Computed values

compound	symmetry	case	method	remark	result	observed
Sc$_3$PdNi$_2$(110)	P4/mmm	film 6.7 angstroms in thickness	GGA-PBEsol	-	surface energy γ 1.4 J m⁻²	-
ordered Si$_{0.5}$Sn$_{0.5}$	I-4m2	Ga-for-Sn substitution (next to 4 Sn), site fraction 1/25	r²SCAN	-	a-axis lattice constant 4.208 Å; lattice constant c 30.32 Å; average bond length at the dopant site (4 nearest neighbors) 2.608 Å; volumetric strain based on volume per atom -0.863 %	-
Al8C3N4	R-3m	Fe substituting for Al (next to 1 C and 3 N), 1 in 24	GGA-PBEsol	-	density of states within about 0.4 eV of the Fermi energy 0.120 states/eV per atom; spin polarisation near the Fermi level 26.28 %; net magnetic moment of the simulation cell (spin only) 4.744 μB; largest local magnetic moment (spin contribution) 3.367 μB	-
Ba$_2$Y$_2$O$_5$(010)	C2/m	film 8.5 angstroms in thickness	GGA-PBEsol	-	surface energy γ 0.8 J m⁻²	-
Co7Pt6	R-3m	(10-11) surface, 8.1 Å film	r²SCAN	-	density of states within about 0.2 eV of the Fermi energy 0.627 states/eV per atom; spin polarisation near the Fermi level -55.01 %; largest local magnetic moment (spin contribution) 2.216 μB	-
WMoC(100)	Pca2$_1$	film 6.0 angstroms in thickness	GGA-PBEsol	-	work function Φ 4.4 eV	-
CaPd2Sn	P63/mmc	(10-10) surface, 7.9 Å film	HSE	-	theoretical bandgap energy 0.0 eV	-
Pd2NiAu	R-3m	(10-10) surface, 7.9 Å film	HISS	doubtful: it includes the strain energy of another functional's geometry	surface energy γ 1.5 J m⁻²	-
ScInTe$_2$	-	film, in (10-10) orientation,, film thickness ~11 Å, plane indexed on the ordered lattice, Au replacing the outermost In atoms	HSE	-	theoretical bandgap energy 0.0 eV	-
Pt3Ni4	R3m	-	r²SCAN	-	density of states within about 0.4 eV of the Fermi energy 0.824 states/eV per atom; spin polarisation near the Fermi level -56.58 %; largest local magnetic moment (spin contribution) 1.081 μB	-
Y$_4$Zn$_2$Ge$_2$AsN$_7$	P1	pair arrangement: intermediate	r²SCAN-L	doubtful: the cells may differ in a second way, such as a distortion that only some of them made, so their differences needn't come from the stated change	theoretical widest band gap in the vicinity of the Fermi level 1.182 eV; theoretical occupied-unoccupied gap 1.182 eV	-
YInSe$_3$	R3c	neutral Y vacancy defect, supercell size: 30 atoms	DD-r²SCANH	-	theoretical widest band gap in the vicinity of the Fermi level 1.105 eV; theoretical occupied-unoccupied gap 1.105 eV; net magnetic moment of the simulation cell (spin only) 1 μB; largest local magnetic moment (spin contribution) 0.309 μB	-
Ag$_3$SiTe$_4$	I-42m	Ga-for-Si substitution, site fraction 1/5	DFT-LDA	doubtful: it includes the strain energy of another functional's geometry	substitutional energy -0.5 eV	-
LiZrNiIn	F-43m	neutral Ni-on-In antisite, 32-atom cell	DFT-LDA	doubtful: the moment doesn't fit the electron count, so bands are partly filled on this k-mesh	net magnetic moment of the simulation cell (spin only) 0.756 μB; largest local magnetic moment (spin contribution) 0.281 μB	-
GaAl2N2P	P1	neutral P vacancy (next to 3 Al and 1 Ga), 24-atom cell, from the pure elements	r²SCAN+rVV10	doubtful: it includes the strain energy of another functional's geometry	formation enthalpy 2.4 eV	-
ordered CdS$_{0.6}$Se$_{0.4}$(100)	Imm2	film 8.4 angstroms in thickness	r²SCAN+D4	doubtful: it includes the strain energy of another functional's geometry	surface energy γ 0.5 J m⁻²	-
Ta6WMo5	Immm	-	GGA-PBEsol	-	lowest optical phonon frequency at Γ (imaginary shown as negative) 116.5 cm⁻¹	-
IrPtPd2Ge4	Pm	-	GGA-PBEsol	-	heat of formation -0.5 eV per atom	-
YAg2Al2	P4/nmm	(110) surface, 6.4 Å film	r²SCAN	-	surface energy γ 1.3 J m⁻²	-
MoReS$_4$	Pc	free-standing 2D crystal, 1-layer-thick film	rev-vdW-DF2	-	density of states within about 0.2 eV of the Fermi energy 0.535 states/eV per atom	-
ordered Hf$_{0.2}$Zr$_{0.8}$C(110)	I4/mmm	film 4.7 angstroms in thickness	HISS	-	density of states within about 0.2 eV of the Fermi energy 0.045 states/eV per atom	-
Hf$_2$TiIrO$_8$	Cmm2	-	r²SCAN	-	heat of formation -2.9 eV per atom	-
CdAlBiTe	R3m	-	SevenNet-0 (machine-learned potential)	-	volume per atom 35 Å^3/atom	-
Ti$_4$Rh$_3$	R-3	neutral Ti vacancy defect (next to 7 Rh and 1 Ti), supercell size: 28 atoms	HISS	-	density of states within about 0.4 eV of the Fermi energy 0.625 states/eV per atom	-
ordered GaAs$_{0.25}$Sb$_{0.75}$	Cm	neutral Ga vacancy defect (site 4 of 6), 32-atom cell, μ$_i$ = μ$_i$(pure element)	r²SCAN	-	formation enthalpy 2.5 eV	-
Mn2FeRuNi2Ga2	P-4m2	-	HSE	-	total magnetic moment per atom 1.5 μ_B/atom	-
α-iron disilicide(101)	-	film 4.8 angstroms in thickness	SG4	-	work function Φ 4.5 eV	FeSi2 (Cmce): work function 4.7 eV (film, ultraviolet photoelectron spectroscopy)
TiMo$_4$S$_8$Se$_2$	-	neutral S vacancy defect (site 2 of 8) in a sheet, 30-atom cell, μ$_i$ = μ$_i$(pure element)	HSE	doubtful: it includes the strain energy of another functional's geometry	formation enthalpy 2.9 eV	-
LaRh$_2$Zn$_5$(010)	Immm	film 7.5 angstroms in thickness	r²SCAN	-	surface energy γ 1.1 J m⁻²	-
cubic sodium tetraselenophosphate	-	Sb-for-Se substitution, site fraction 1/16	r²SCAN+D3(BJ)	-	substitutional energy 2.4 eV	-
RuZnCd$_5$	Immm	-	GGA-PBEsol	doubtful: the cell and its end members may not have kept one structure	alloy formation enthalpy from the Fm-3m parent compounds RuZn$_6$ and RuCd$_6$ 35.49 meV atom⁻¹	-
Ta$_4$W$_4$Mo$_3$	C2/m	-	DFT-LDA	-	density of states within about 0.4 eV of the Fermi energy 0.534 states/eV per atom	-